Calculated properties

Task: estimate the PBE+U result for Gd2Ru2Ga [Cmce].
Answer: atomic volume 20.7 Å3/atom

Q: What does DFT (PBE) give for rhombohedral Ni2Ti2N3F3 [R3]?
A: The atomic volume is 11.5 Å3/atom.

Q: What does DFT (PBE) give for pyrite-type RuS2 [Pa-3] (-4.5% uniaxial strain along [111])?
A: The atomic volume is 14.7 Å3/atom.
In experiments on unstrained RuS2 (Pa-3), the volume is 14.72 Å³/atom (diffraction).

Q: What does DFT (PBE) give for perovskite KCoF3?
A: The atomic volume is 13.7 Å3/atom.
In the lab, it shows a volume of 13.49 Å³/atom (diffraction).

Task: estimate the PBE+D3(BJ) result for rhombohedral GaAs [R-3m].
Answer: atomic volume 23.5 Å3/atom
As measured, GaAs (F-43m) has a volume of 22.59 Å³/atom (diffraction).

Q: What does DFT (PBEsol) give for rhombohedral SnSiO4 [R-3m]?
A: The atomic volume is 22.4 Å3/atom.

Task: estimate the MACE-MPA-0+D3(BJ) (machine-learned potential) result for wurtzite BN (-3% uniaxial strain along [0001]).
Answer: atomic volume 5.6 Å3/atom
In experiments on unstrained BN (F-43m), the volume is 5.91 Å³/atom (diffraction).

Q: What does DFT (PBEsol) give for monoclinic Cd3S2Se [Cm] (-2.25% biaxial strain in the (100) plane)?
A: The atomic volume is 25.4 Å3/atom.

Task: estimate the PET-OMAD-S (machine-learned potential) result for GeSSe [C2].
Answer: atomic volume 20.3 Å3/atom

Task: estimate the PBEsol+SOC result for cubic LiRuPb2 [Fm-3m].
Answer: atomic volume 18.7 Å3/atom

Task: estimate the SevenNet-l3i5 (machine-learned potential) result for monoclinic MgZn3O4 [Cm] (+1% uniaxial strain along [001]).
Answer: atomic volume 12.4 Å3/atom

Q: What does DFT (PBEsol) give for CoNi3Ge4 [Pm] (-1.2% biaxial strain in the (001) plane)?
A: The atomic volume is 12.9 Å3/atom.